Simulation summary

Task: estimate the HSE result for CaPdAlSi₂ (I4̄m2).
Answer: average DOS within approximately ±0.2 eV of the Fermi level 0.176 states/eV per atom, Hill-averaged shear modulus G_H 54.59 GPa, Young's modulus (Voigt–Reuss–Hill average) 138.5 GPa, single-crystal elastic constant C11 165.1 GPa, single-crystal elastic constant C12 50.47 GPa and single-crystal elastic constant C13 66.21 GPa

Task: estimate the r²SCAN result for V₁₀InGa (C2/m) (+2% biaxial strain in the (100) plane) (remark: without LO-TO splitting).
Answer: maximum zone-center phonon frequency (no LO-TO splitting) 334 cm^-1

Task: estimate the MGGAC result for In₂Al₃AsBi₄ (R3m) (on the lattice of In2Al3AsSb4) (remark: doubtful: the gap is so narrow that the bands may be crossed or inverted).
Answer: computed VBM–CBM gap 0.1 eV

Q: What does PET-MAD-S 1.6 (machine-learned potential) give for NbMo4 (P-1)?
A: The maximum phonon frequency at Γ (simulation cell) is 226.2 cm^-1.

Task: estimate the MACE-MPA-0 (machine-learned potential) result for Sr₂IrAgC (P4/mmm).
Answer: single-crystal elastic constant C44 12.40 GPa, Poisson's ratio from the Hill-averaged bulk and shear moduli 0.301, polycrystalline longitudinal sound velocity 3.759 km s⁻¹, transverse sound velocity v_t of the polycrystalline aggregate 2.006 km s⁻¹ and θ_D from elastic constants 230.6 K

Q: What does r²SCAN give for Sr2As2O2Te3 (C2/m)?
A: The formation enthalpy is -1.4 eV per atom.

Task: estimate the GGA-PBEsol result for Ga₄Al₂As₅Sb (P3m1).
Answer: cell volume per atom 24 Å^3/atom

Task: estimate the optB88-vdW result for Cs₂PdH₄ (P4₂/mnm) (+1.2% uniaxial strain along [001]).
Answer: energy relative to the unstrained structure 0.142 meV/atom and axial stress under uniaxial loading (tensile positive) 0.159 GPa

Task: estimate the G0W0+BSE result for CsRbNa₄Cu₂S₄ (Cmmm).
Answer: E_B of the lowest-lying direct exciton 0.730 eV and refractive index n at 589 nm with electron-hole interaction 2.054

Q: What does PET-MAD-S 1.6 (machine-learned potential) give for In₃PAsN (Imm2) (remark: without LO-TO splitting)?
A: The maximum zone-center phonon frequency (no LO-TO splitting) is 419 cm^-1.

Task: estimate the PET-OMat-S (machine-learned potential) result for CoPdGe₂Si₂ (R3̄m).
Answer: Hill-averaged shear modulus G_H 39.69 GPa, Young's modulus (Voigt–Reuss–Hill average) 107.1 GPa, single-crystal elastic constant C11 174.3 GPa, single-crystal elastic constant C12 106.3 GPa, single-crystal elastic constant C13 86.13 GPa and single-crystal elastic constant C33 160.4 GPa

Q: What does LAK give for Ga₂Al₂N₃P (P3m1) (+1.6% biaxial strain in the (0001) plane)?
A: The cell volume per atom is 13 Å^3/atom.

Task: estimate the HSE result for BaCaZn₂Ge₂ (P3̄m1).
Answer: lowest zone-centre optic mode frequency (negative when imaginary) 68.10 cm^-1

Q: What does revTPSS give for Pt₄AgCu₅ (Pmmm) (remark: doubtful: it includes the strain energy of another functional's geometry)?
A: The formation enthalpy is -0.1 eV per atom.

When BaAu2P4 (Fddd) is measured, the volume is 22.54 Å³/atom (293 K, diffraction).
Task: estimate the GGA-PBEsol result for BaAu₂P₄ (I4/mmm).
Answer: cell volume per atom 21 Å^3/atom

As measured, Hf3N4 (I-43d) has a volume of 10.75 Å³/atom (diffraction).
Task: estimate the DFT-LDA result for Hf3N4 (R-3m).
Answer: cell volume per atom 11 Å^3/atom